First-principles data

Experiment gives CsPbF3 (Pm-3m) a = 4.81 Å (perovskite, high-temperature form) and a density of 6 g/cm³. According to DFT-PBEsol, cubic perovskite CsPbF₃ has a lattice parameter along the a axis of 4.817 Å, a D_calc of 5.900 g/cc and an average nearest-neighbor distance of 2.608 Å.
According to DFT-r2SCAN, SrCa₃Mn₄O₁₂ [#6] has a largest atomic spin magnetic moment of 2.880 μB.
At the PBE0@PBE level, CsAlSeTe [#69] (-1.5% uniaxial strain along [010]) shows a calculated smallest direct gap of 3.659 eV.
According to GFN1-xTB (tight binding), ordered Si₀.₁₂₅Ge₀.₈₇₅ [#156] has a Voigt–Reuss–Hill shear modulus of 33.46 GPa, a Young's modulus (Voigt–Reuss–Hill average) of 86.59 GPa, an elastic tensor component C11 of 119.2 GPa, an elastic tensor component C12 of 51.56 GPa, an elastic tensor component C13 of 40.38 GPa and an elastic tensor component C33 of 126.9 GPa.
Experimentally, NaF (Fm-3m) has a volume of 12.44 Å³/atom (303 K, diffraction). According to DFT-r2SCAN, B1 NaF has a mean atomic volume of 12.2 A^3/atom.
According to PW91, BAs [#194] has a density of states within about 0.2 eV of the Fermi energy of 0.320 states/eV per atom, an avg. Fermi velocity vF of 11.05 10⁵ m/s and a total energy per atom referenced to the zinc-blende (B3) structure of 1019 meV/atom.
According to DFT-PBEsol, HTT La₂CuO₄ has a density of states within about 0.2 eV of the Fermi energy of 0.170 states/eV per atom.
According to DFT-PBEsol, InGa₃N₂AsP [#8] has an E_f of -0.28 eV per atom.
At the MACE-MPA-0 (machine-learned potential) level, Ta4WC5 [R-3m] (+0.75% biaxial strain in the (0001) plane) shows a mean atomic volume of 11.1 A^3/atom.
At the MACE-MPA-0 (machine-learned potential) level, LaAuAl₃ [#107] (at 6 GPa) shows a mean atomic volume of 19.7 A^3/atom.
At the DFT-r2SCAN level, Ba4Y2ScAlSe10 [Cm] shows a harmonic average of the effective mass of holes over crystal directions of 0.514 m_e.
According to DFT-PBE, ordered Ta₀.₅Nb₀.₅ [#65] has a mean atomic volume of 18.2 A^3/atom.
According to DFT-PBEsol, TaSnC₂ [#115] has a mean atomic volume of 15.1 A^3/atom.
According to DFT-PBEsol, ScGaN2 [P3m1] (remark: without LO-TO splitting) has an ω_max(Γ) of 618 cm^-1.
According to optB88-vdW, TaW₅N₆ [#6] (+1.6% biaxial strain in the (001) plane) has a calculated band-gap energy of 0.00 eV.
At the DFT-PBE level, ZnSnN₂ [#156] shows a D_calc of 6.257 g/cc, an average nearest-neighbor distance of 2.065 Å, a lattice parameter along the a axis of 3.424 Å, a c-axis lattice parameter of 5.544 Å and a Sn-site bond length averaged over the 4 nearest neighbours of 2.115 Å.
At the DFT-PBE level, PbSO₄ [#31] shows a mean atomic volume of 15.7 A^3/atom.
According to DFT-PBE, VO₂ [#26] (remark: not the ground state) has a density of states within about 0.4 eV of the Fermi energy of 0.670 states/eV per atom and a largest atomic spin magnetic moment of 0.667 μB.
At the PET-MAD-S 1.6 (machine-learned potential) level, GeCuPF [#123] (remark: without LO-TO splitting) shows an ω_max(Γ) of 437 cm^-1.
According to DFT (LDA), rock-salt ScBi (remark: without LO-TO splitting) has an ω_max(Γ) of 203 cm^-1.
According to HSE06@PBE, K₂TaNbO₆ [#5] has a calculated smallest direct gap of 5.905 eV.
According to SevenNet-0 (machine-learned potential), Mg₂Sb₂O₇ [#12] has a Voigt–Reuss–Hill shear modulus of 33.04 GPa, a Young's modulus (Voigt–Reuss–Hill average) of 87.45 GPa, a ν (Hill average) of 0.324, a polycrystalline longitudinal sound velocity of 5.444 km s⁻¹, a S-wave velocity of the polycrystalline material of 2.780 km s⁻¹ and a Debye temperature from elastic constants of 382.3 K.
At the DFT-PBEsol level, KAg₃Li₄S₄ [#215] (remark: doubtful: the cell is unstable against strain in DFT) shows an elastic tensor component C11 of 79.20 GPa, an elastic tensor component C12 of 40.75 GPa and an elastic tensor component C44 of -2.13 GPa.
According to vdW-DF-C09, HfSiO₄ [#115] has an average electron effective mass of 0.34 m_e.